## lithium hypophosphite [C2/m]
r2SCAN+rVV10 results
calculated density: 1.64 g cm⁻³
formation energy ΔE_cp relative to the most competing phases: 50 meV/atom
E_coh: 4.08 eV atom⁻¹

## Li2BaSe2 [I4/mmm]
DFT-r2SCAN results
calculated density: 4.44 g cm⁻³
formation energy ΔE_cp relative to the most competing phases: 31 meV/atom
E_coh: 3.83 eV atom⁻¹

## Co2InSe2 [I4/mmm]
DFT-r2SCAN results
mean atomic volume: 20 Å³ per atom

## Pd8Pt [I4/mmm]
DFT-PBE results
mean atomic volume: 15 Å³ per atom

## CaPdH2 [Cmcm]
DFT-r2SCAN results
ΔH_f: -0.5 eV atom⁻¹

## BaCu2As4 [Fddd]
r2SCAN+rVV10 results
G-modulus: 19 GPa
E: 51 GPa

## bismuth monotelluride [P-3m1]
DFT-r2SCAN results
bulk modulus K: 24 GPa

## NaGe2N3 [Cmc21]
DFT-HSE06 results
calculated E_g: 4.0 eV

## double perovskite Ba2ScNbO6
r2SCANh results
net spin moment: 0.0 μB per atom

## ZnZrN2 [P21/c]
DFT-PBE results
mean atomic volume: 13 Å³ per atom

## ScVOs2B2 [P-62m]
DFT-r2SCAN results
bulk modulus K: 277 GPa

## Rh2MnSi [Fm-3m]
DFT-r2SCAN results
formation energy ΔE_cp relative to the most competing phases: -16 meV/atom
DOS(E_F): 0.27 per eV per atom

## barium nickel vanadate [R-3]
r2SCAN+U results
maximum local magnetic moment: 1.68 μB
magnetization: 0.00 T
energy advantage of parallel spin alignment over the best alternative arrangement: -24 meV per magnetic atom
measured: ordered moment = 1.55 μB (for Ni, 8 K, neutron powder diffraction)

## MgMnSi [P4/nmm]
DFT-r2SCAN results
ΔH_f: -0.1 eV atom⁻¹

## LiSrI3 [P3m1]
r2SCAN+rVV10 results
net spin moment: 0.0 μB per atom

## AlHSiO4 [P2/m]
DFT-PBE results
calculated min. direct gap: 5.16 eV

## NiMn2TeO6 [R3]
r2SCAN+U results
ΔH_f: -1.6 eV atom⁻¹

## Ti4VOs2Cu [P4/mmm]
DFT-r2SCAN results
maximum local magnetic moment: 1.72 μB
magnetization: 0.18 T
magnitude of the spin polarization at the Fermi level: 29 %
energy advantage of parallel spin alignment over the best alternative arrangement: 13 meV per magnetic atom

## chalcopyrite copper indium sulfide
DFT-PBE results
ΔH_f: -0.5 eV atom⁻¹
measured: formation enthalpy = -221.7 kJ/mol

## TaNb2ReS8 [Imm2]
r2SCAN+rVV10 results
ΔH_f: -1.1 eV atom⁻¹

## Zr2OsPtSb2 [Pmn21]
DFT-HSE06 results
calculated min. direct gap: 1.82 eV

## strontium pyrotantalate [Cmc21]
DFT-PBEsol results
mean atomic volume: 14 Å³ per atom
measured: volume = 13.84 Å³/atom (diffraction)

## Ni3CoO4 [Pm-3m]
DFT-r2SCAN results
mean atomic volume: 9 Å³ per atom

## Hf2Zr2Zn3Ga [Fmmm]
DFT-r2SCAN results
mean atomic volume: 18 Å³ per atom

## FeScNbO6 [P1]
r2SCAN+U results
maximum local magnetic moment: 3.25 μB
magnetization: 0.00 T
energy advantage of parallel spin alignment over the best alternative arrangement: -1 meV per magnetic atom

## Zr4Sb5 [P63/mcm]
r2SCAN+rVV10 results
net spin moment: 0.0 μB per atom

## CsPuO4 [Pmmm]
PET-OMat, harmonic (on a structure that the potential relaxed and DFT didn't) results
frequency of the softest zone-centre optic mode with a machine-learning interatomic potential (negative when imaginary): -15 cm^-1
highest zone-centre mode wavenumber from an ML force field neglecting LO/TO splitting: 842 cm^-1
lowest cell-doubling zone-boundary phonon frequency (MLIP, imaginary modes shown as negative): -314 cm^-1
MLIP minimum phonon frequency ω_min (negative if imaginary, otherwise 0): -314 cm^-1
upper limit of the phonon spectrum predicted by an ML potential: 842 cm^-1

## LuSeBr [Pmmn]
DFT-HSE06 results
calculated min. direct gap: 3.12 eV

## manganese tribromide [R-3c]
DFT-r2SCAN results
calculated density: 4.63 g cm⁻³
formation energy ΔE_cp relative to the most competing phases: 91 meV/atom
E_coh: 2.67 eV atom⁻¹
DOS(E_F): 0.30 per eV per atom

## CaBeO2 [P3121]
DFT-r2SCAN results
calculated density: 3.21 g cm⁻³
formation energy ΔE_cp relative to the most competing phases: 33 meV/atom
E_coh: 5.96 eV atom⁻¹

## GaVMoF6 [R3m]
r2SCAN+U results
net spin moment: 0.0 μB per atom

## LiH7S4O16 [P-1]
r2SCAN+rVV10 results
calculated E_g: 6.6 eV